We ran HSE06 on Sr<sub>2</sub>Ti<sub>2</sub>O<sub>3</sub>Se<sub>3</sub> (No. 65) (remark: doubtful: the step to a band edge, which was taken from another method's bands, may not hold here) and found that its calculated minimum vertical band gap is 0.922 eV.
When PdNi<sub>3</sub>Sn<sub>4</sub> (No. 6) is calculated with LDA, the density of states N(E) averaged over approximately E<sub>F</sub> ± 0.2 eV is 0.278 states/eV per atom.
When AuCdSb (No. 216) is calculated with LDA, the cell volume per atom is 22.7 Å³ per atom.
When TaNbCo<sub>6</sub> (No. 123) (+2.4% uniaxial deformation along [001]) is calculated with PBE, the density of states N(E) averaged over approximately E<sub>F</sub> ± 0.2 eV is 1.064 states/eV per atom, the strain energy is 5.585 meV/atom and the longitudinal stress in uniaxial tension (+) or compression (−) is 6.187 GPa.
When In<sub>5</sub>Al<sub>3</sub>P<sub>7</sub>As (No. 8) (+1.5% biaxial strain parallel to (001)) is calculated with GFN1-xTB (tight binding), the strain energy is 2.525 meV/atom and the average in-plane stress (tensile positive) is 1.090 GPa.
When MgAlCH (No. 123) (-0.75% uniaxial deformation along [110]) is calculated with PBE+D3, the cell volume per atom is 9.8 Å³ per atom.
We ran PBEsol on cristobalite-type germanium oxide (No. 92) (+1.2% biaxial strain parallel to (001)) (remark: without LO-TO splitting) and found that its top zone-centre optical mode is 909 cm-1. In the lab, unstrained GeO2 (rutile-type, P42/mnm) shows a highest zone-centre phonon of 873 cm⁻¹ (300 K, micro-Raman spectroscopy).
When La<sub>2</sub>GaAlO<sub>6</sub> (No. 12) (+1% equibiaxial strain in (001), other strain components zero) is calculated with LDA (remark: doubtful), the m<sub>h</sub>* (harmonic average over directions) is 1.512 mₑ.
We ran r²SCAN on AuSn<sub>8</sub>Sb (No. 21) (-0.8% biaxial strain parallel to (001)) (remark: doubtful: the k-mesh, or the interpolation on it, may be too coarse) and found that its density of states N(E) averaged over approximately E<sub>F</sub> ± 0.2 eV is 0.490 states/eV per atom.
We ran r²SCAN on a sheet of Ga<sub>2</sub>SeS (in-plane ε<sub>xx</sub> = ε<sub>yy</sub> = +2%) (remark: doubtful) and found that its m<sub>h</sub>* (harmonic average over directions) is 2.595 mₑ.
We ran PBEsol on BiOF (R-3m) (-3.6% biaxial strain in the (0001) plane, other dimensions held) and found that its static ε<sub>r</sub> is 24.5.
We ran LAK on Zn3SSeTe (Imm2) (remark: doubtful: it includes the strain energy of another functional's geometry) and found that its formation enthalpy is -0.81 eV atom⁻¹.